Simulation summary

[DFT (LDA)] Ga8Se5S3 (P3m1, trigonal), neutral S vacancy (V_S) (site 1 of 3), pure-element reservoirs, 48-atom supercell (remark: doubtful: it includes the strain energy of another functional's geometry): E_f = 3.55 eV
[hybrid DFT (HSE06)] AlIn5P2As3Sb (P1): theoretical VBM–CBM gap = 0.83 eV
[PBEsol+D3] zinc-blende GaP: longitudinal wave speed c_L in a polycrystal = 5.984 km s⁻¹, speed of sound (shear waves, polycrystal) = 3.463 km s⁻¹, Debye temperature Θ_D from the average sound velocity = 420.8 K; vs experimental value: longitudinal speed of sound = 6.33 km/s, transverse speed of sound = 3.75 km/s, Debye temperature = 444 K (from elastic constants)
[revPBE] ZrTi2N3 (P-3m1), neutral N vacancy (next to 3 Ti and 3 Zr), 24-atom cell, from the pure elements (remark: doubtful: it includes the strain energy of another functional's geometry): E_f = 2.95 eV
[MACE-MPA-0 (machine-learned potential)] cobalt nickel silicide (CoNiSi4) (C2/m, monoclinic), (100) facet, 12.4 Å slab: surface energy γ = 1.34 J m⁻²
[PET-OMat-S (machine-learned potential)] tetragonal scheelite VBiO4: average volume per atom = 13.2 Å3/atom; vs experimental value: VBiO4 (Pbcn): volume = 13.44 Å³/atom (diffraction)
[DFT (PBEsol)] CoPt2Cu (Pmmm), neutral Pt vacancy, 32-atom cell: average outward movement of the atoms coordinating the defect site = -0.051 Å, maximum host-atom displacement Δr_max = 0.093 Å
[PET-OMAD-S (machine-learned potential)] AlGaN2 (Cm): Debye temperature Θ_D from the average sound velocity = 708.2 K
[DFT (PBEsol)] yttrium aluminum oxide (YAlO3) (R32, rhombohedral), neutral Y-on-Al antisite (Y_Al), simulation box of 40 atoms: average outward movement of the atoms coordinating the defect site = 0.204 Å, maximum host-atom displacement Δr_max = 0.332 Å
[DFT (PBE)] RhRu2 intermetallic (P-3m1, trigonal): average volume per atom = 13.9 Å3/atom
[r²SCAN+rVV10] HfSSe (C2/m), sheet, 3 layers: hole eff. mass (directional harmonic avg.) = 0.226 m_0
[DFT (r2SCAN)] tin germanide (SnGe) (P63mc, hexagonal), neutral Sn-on-Ge antisite (Sn_Ge), supercell size: 36 atoms, chemical potential limit: Ge-rich (remark: doubtful: it includes the strain energy of another functional's geometry): E_f = 0.08 eV